First-principles data

According to MACE-MPA-0 (machine-learned potential), ScInGa2O6 in Cm (+3% biaxial strain in the (001) plane, other dimensions held) has an energy relative to the unstrained cell of 18.87 meV/atom and a mean in-plane stress, positive in tension of 7.755 GPa. According to LDA, MgZn2O3 in Cm (Cm order with 50% unlike pairs) has a density of 4.928 g/cm³, a mean distance to the nearest neighbour of 1.944 Å, a lattice constant a of 11.62 Å, a lattice constant b of 3.219 Å, a lattice constant c of 7.554 Å and a β of the conventional cell of 104.4 °. At the GGA-PBEsol level, VFeB8 in P2/m shows a mean distance from the V site to its 12 nearest neighbours of 2.176 Å. At the HSE06@PBE level, a free-standing 2D crystal of arsenic trisulfide (As2S3) (+1% uniaxial strain in its plane, at right angles to a shortest lattice vector) shows an ionization energy of 6.23 eV. At the GLLB-SC level, cubic zirconium oxysulfide shows a computed band gap of 4.34 eV. At the r2SCAN+rVV10 level, Pt3NiGeSi3 in Pm (at 16 GPa) shows a density of states within about 0.2 eV of the Fermi level of 0.227 states/eV per atom. According to GGA-PBEsol, PbHg2ZnTe4 in Aem2 has a density of 6.926 g/cm³, a mean distance to the nearest neighbour of 2.770 Å, a lattice constant a of 9.233 Å, a lattice constant b of 9.239 Å and a lattice constant c of 13.31 Å. At the r2SCAN+D3(BJ) level, In2Ga3N2As3 in Imm2 (+0.5% uniaxial strain along [100]) shows a volume of 19.3 Å³/atom. At the GGA-PBE level, Pb2FeTaO6 in P4/mmm (+1% biaxial strain in the (100) plane) shows a volume of 13.3 Å³/atom. At the r²SCAN level, CsYMoWO8 in P3m1 shows a computed smallest direct gap of 4.600 eV. According to r²SCAN, tin dioxide (SnO2) in Pbca (on the lattice of TiO2) has a computed band gap of 2.80 eV. Measurements on unstrained SnO2 (P42/mnm) find a band gap of 3.6 eV (300 K, optical). At the MACE-MPA-0 (machine-learned potential) level, Ni6MoSi6 in P6/mmm (-1.2% biaxial strain in the (0001) plane) (remark: without LO-TO splitting) shows a highest zone-center phonon frequency of 462 cm-1. At the optB86b-vdW level, Cs2MoNaF6 in Fm-3m (-1.2% biaxial strain in the (111) plane) shows a largest spin moment on one atom of 2.594 μB. At the GGA-PBE level, La2CuAl in P4/mmm shows a lowest optical phonon at the zone centre (negative if imaginary) of 74.62 cm⁻¹. According to HSEsol, nitratine (NaNO3) in R-3c has a computed band gap of 4.98 eV. According to GGA-PBE, Pt2NiSi6 in P-3m1 has a density of 7.327 g/cm³, a mean distance to the nearest neighbour of 2.423 Å, a lattice constant a of 4.049 Å, a lattice constant c of 9.856 Å and a mean distance from the Pt site to its 8 nearest neighbours of 2.507 Å. According to GGA-PBE, VTi2Si6 in Fmmm (on the lattice of VW2Si6) has a density of states within about 0.2 eV of the Fermi level of 0.642 states/eV per atom. According to GGA-PBEsol, tantalum (Ta) in Fm-3m has a volume of 18.2 Å³/atom. Experiment gives Ta (P-421m) a volume of 18.41 Å³/atom (diffraction). At the GGA-PBEsol level, antifluorite lithium oxide (+0.8% biaxial strain in the (111) plane) shows a computed band gap of 4.81 eV. Measurements on unstrained Li2O (Fm-3m) find a band gap of 8.0 eV. According to GGA-PBE, HfTi3O8 in C2/m (+1.2% shear strain between [001] and [010]) has a hole mass (harmonic mean over directions) of 2.870 m_e, an energy relative to the unstrained cell of 0.558 meV/atom and a shear stress of 1.337 GPa. At the PBEsol+D3(BJ) level, mohite (dicopper tin trisulfide) (+2.4% biaxial strain in the (001) plane) shows an energy relative to the unstrained cell of 9.098 meV/atom and a mean in-plane stress, positive in tension of 3.392 GPa. According to LDA, VNbC in P2/m has a formation energy of -0.50 eV/atom. According to GGA-PBE, SnTiO3 in Amm2 (at 2.5 GPa) has a hole mass (harmonic mean over directions) of 0.442 m_e. At the GGA-PBE level, InLiO in P4/mmm shows a density of states within about 0.4 eV of the Fermi level of 0.174 states/eV per atom. According to LDA, Si2CO6 in C2 (+2.4% uniaxial strain along [010]) has a longest distance from Si to its first shell of neighbours of 1.640 Å and a mean transverse strain of -0.655 %. At the HSE level, a free-standing 2D crystal of cadmium fluoride (CdF2) (+2% biaxial strain in its plane) shows an ionization energy of 10.15 eV. According to GGA-PBEsol, RbCuTiN2 in P-4m2 (-0.75% uniaxial strain along [001]) has a lattice constant a of 3.567 Å, a lattice constant c of 6.372 Å, a density of 4.606 g/cm³, a mean distance to the nearest neighbour of 2.184 Å, a shortest distance from Cu to its first shell of neighbours of 2.010 Å and a longest distance from Cu to its first shell of neighbours of 2.010 Å. According to GGA-PBEsol, GeSiCSn in Pmm2 has a lattice constant a of 3.236 Å, a lattice constant b of 3.967 Å, a lattice constant c of 5.550 Å, a density of 5.394 g/cm³, a mean distance to the nearest neighbour of 2.112 Å and a shortest distance from C to its first shell of neighbours of 1.901 Å. At the MACE-MPA-0 (machine-learned potential) level, FeCo3PtNi3 in P-4m2 shows a formation energy of -0.04 eV/atom. According to GGA-PBE, ilmenite cadmium titanate has a volume of 12.2 Å³/atom. Experimentally, it has a volume of 11.85 Å³/atom (diffraction). According to AM05, ThPdSn in F-43m (on the lattice of ThNiSn) has a lowest optical phonon at the zone centre (negative if imaginary) of 162.8 cm⁻¹. According to r2SCAN+rVV10, 1T-titanium diselenide in P-3m1 (remark: without LO-TO splitting) has a highest zone-center phonon frequency of 304 cm-1.